According to r2SCAN meta-GGA, HfZrAu2Ge4 [P4mm, tetragonal] has an average DOS within approximately ±0.4 eV of the Fermi level of 0.400 states/eV per atom.
According to DFT (PBEsol), a neutral native iodine interstitial (I_i) in KICl2 [R-3m, rhombohedral] (28-atom cell) has a net spin magnetization integrated over the cell of 1 Bohr magnetons and a highest spin moment of any atom of 0.442 Bohr magnetons.
According to GFN1-xTB (tight binding), PbSiGe6 [I-4, tetragonal] has a bulk modulus of 66 GPa.
According to PET-OMat-S (machine-learned potential), the (110) surface of Rh8In [I4/mmm] (11.5 Å film) has a surface energy σ of 2.4 J/m2.
According to DFT (PBEsol), the (001) face of V2W5 [C2/m, monoclinic] (13.7 Å film) has a surface energy σ of 4.1 J/m2.
At the r2SCAN meta-GGA level, a silicon-on-gallium substitution (Si_Ga) (next to 3 As and 1 Sb) in Ga5Al2As3Sb4 [Imm2, orthorhombic] (1 in 10) shows a unit cell dimension a of 4.266 Å, a unit cell dimension b of 29.41 Å, a unit cell dimension c of 5.879 Å, a mean distance between the dopant and its 4 nearest neighbours of 2.487 Å and a relative change in volume per atom of 0.254 %.
At the DFT (PBEsol) level, the (100) face of Cd5Se3Te2 [I-4m2, tetragonal] (4.4 Å film) shows an ionization energy of 5.5 eV.
According to DFT-LDA, the (100) face of TaAu5 [C2/m, monoclinic] (17.9 Å film) has an average DOS within approximately ±0.2 eV of the Fermi level of 0.453 states/eV per atom.
According to r2SCAN+D4+SOC, the (010) surface of CsLiCu2Br4 [I222] (12.5 Å film) (remark: doubtful: it includes the strain energy of another functional's geometry) has a surface energy σ of 0.1 J/m2.
When Eu2Sn2O7 (Fd-3m) is measured, a = 10.483 Å (experimental value quoted from Denisova et al.). According to DFT (PBEsol), Eu2Sn2O7 pyrochlore has a unit cell dimension a of 10.49 Å.
According to HSE06 hybrid DFT, Ba2Bi2NiTe2O12 [R-3, rhombohedral] has a highest spin moment of any atom of 1.757 Bohr magnetons.
According to HSE06 hybrid DFT, an iridium-on-gallium substitution (Ir_Ga) in wolframite-type GaTaO4 (25% Ir) has a unit cell dimension a of 4.572 Å, a unit cell dimension b of 5.610 Å, a unit cell dimension c of 5.016 Å, a mean distance between the dopant and its 6 nearest neighbours of 2.037 Å and a relative change in volume per atom of 1.211 %.